PBEsol gives Co5Ga6 [Immm] a density of states within about 0.4 eV of the Fermi level of 0.545 states/eV per atom. optB86b-vdW predicts that PuRu2Si2 [Fmmm] (remark: not the ground state) has a density of states within about 0.4 eV of the Fermi level of 1.674 states/eV per atom and a largest spin moment on one atom of 4.870 μB. PBEsol gives Sn4SSe6Te [P3m1] a density of states within about 0.4 eV of the Fermi level of 0.166 states/eV per atom. PBEsol gives Hf4CuNi3Ge8 [I-42m] (on the lattice of Hf4CuAg3Ge8) a density of states within about 0.4 eV of the Fermi level of 0.620 states/eV per atom. PBEsol predicts that güggenite (MgCu2O3) has a density of states within about 0.4 eV of the Fermi level of 0.357 states/eV per atom. HSE06 predicts that Ta2Ni3PdAu2 [Ibam] (ordering with Ibam symmetry, 50% of pairs unlike) has a density of states within about 0.4 eV of the Fermi level of 0.536 states/eV per atom. LDA gives SiSb2Te4 [R3m] (ordering with R3m symmetry, 10% of pairs unlike) a density of states within about 0.4 eV of the Fermi level of 0.364 states/eV per atom. SCAN predicts that ZnCuAl4O8 [F-43m] (at 8 GPa) has a density of states within about 0.4 eV of the Fermi level of 0.220 states/eV per atom, a spin polarisation near the Fermi level of -98.42 % and a largest spin moment on one atom of 0.655 μB. PBEsol predicts that Co6TaSi4 [P-6m2] has a density of states within about 0.4 eV of the Fermi level of 0.745 states/eV per atom. rMS-RPBEl predicts that Ge5Si10C [P3m1] (+2% biaxial strain in the (0001) plane, other dimensions held) has a density of states within about 0.4 eV of the Fermi level of 0.055 states/eV per atom. r2SCAN predicts that MgV2O4 [Cmcm] (remark: not the ground state) has a density of states within about 0.4 eV of the Fermi level of 0.555 states/eV per atom, a spin polarisation near the Fermi level of 95.55 % and a largest spin moment on one atom of 1.614 μB. Measurements on MgV2O4 (tetragonally distorted spinel, I-4m2) find an ordered moment of 0.47 μB (for V, neutron diffraction). r2SCAN gives SrCoIn [Pnma] (fixed SrIrIn cell) a density of states within about 0.4 eV of the Fermi level of 1.156 states/eV per atom, a shear modulus (Hill average) of 15.98 GPa, a Young's modulus (Hill average) of 42.73 GPa, a Poisson's ratio (Hill average) of 0.337, a longitudinal speed of sound in a polycrystal of 3.271 km/s and a transverse speed of sound in a polycrystal of 1.620 km/s. HSE06 predicts that Mo2WPt6Cu3 [Cmmm] (-1% biaxial strain in the (001) plane) has a density of states within about 0.4 eV of the Fermi level of 0.414 states/eV per atom. WC predicts that Pd2Pt7AuAg [Cm] (ε_biax = +0.5% in the (010) plane) has a density of states within about 0.4 eV of the Fermi level of 1.319 states/eV per atom. r2SCAN predicts that Cu4Al [P213] (-2% biaxial strain in the (110) plane) (remark: doubtful) has a density of states within about 0.4 eV of the Fermi level of 0.282 states/eV per atom. HSE12 gives FePdSb [P4/nmm] (90° spin spiral) a density of states within about 0.4 eV of the Fermi level of 0.333 states/eV per atom and a largest spin moment on one atom of 3.252 μB.